| Compound | Space group | System | Theory | Volume [Å³ per atom] | experiment |
|---|---|---|---|---|---|
| YPd2Sb | Fm-3m, cubic | - | mBEEF | 19.2 | - |
| PtCu2 | C2/m, monoclinic | at 16 GPa | DFT (r2SCAN) | 11.9 | - |
| La6In2SnGe | F222, orthorhombic | - | SevenNet-0 (machine-learned potential) | 32.0 | - |
| Be2Cd3SSe4 | Imm2, orthorhombic | - | DFT (PBEsol) | 22.5 | - |
| Ir4AgCu | Amm2, orthorhombic | - | hybrid DFT (HSE06) | 14.2 | - |
| AlAsO4 (aluminium arsenate) | C222_1, orthorhombic | -3% biaxial strain in the (001) plane | hybrid DFT (HSE06) | 15.2 | unstrained AlAsO4 (P3121): volume 13.66 Å³/atom (diffraction) |
| Co5Ga4Al | P4/mmm, tetragonal | +0.75% uniaxial strain along [110] | PET-OMat-S (machine-learned potential) | 11.9 | - |
| Ca3Ag4In2 | C2/m, monoclinic | - | DFT (r2SCAN) | 24.6 | - |
| spinel cadmium chromium selenide | Fd-3m, cubic | - | MACE-MPA-0 (machine-learned potential) | 23.2 | volume 22.12 Å³/atom (diffraction) |
| 4H-gallium(II) selenide | - | - | r2SCAN+D3(BJ) | 24.5 | volume 24.41 Å³/atom (diffraction) |
| Ag5Li3 | P4/mmm, tetragonal | - | DFT (r2SCAN) | 17.6 | - |
| SiTe (silicon monotelluride) | Cmc2_1, orthorhombic | - | rev-vdW-DF2 | 28.5 | - |
| In4SiS3 | P2/c, monoclinic | - | DFT (r2SCAN) | 22.1 | - |
| Be2Zn5S7 | R3m, rhombohedral | - | PBEsol+D4 | 17.5 | - |
| HfPdCu | I4mm, tetragonal | - | r2SCAN+D3(BJ)-ATM | 15.8 | - |
| Zn2TiTe4 | I-42m, tetragonal | - | PET-OMAD-S (machine-learned potential) | 29.9 | - |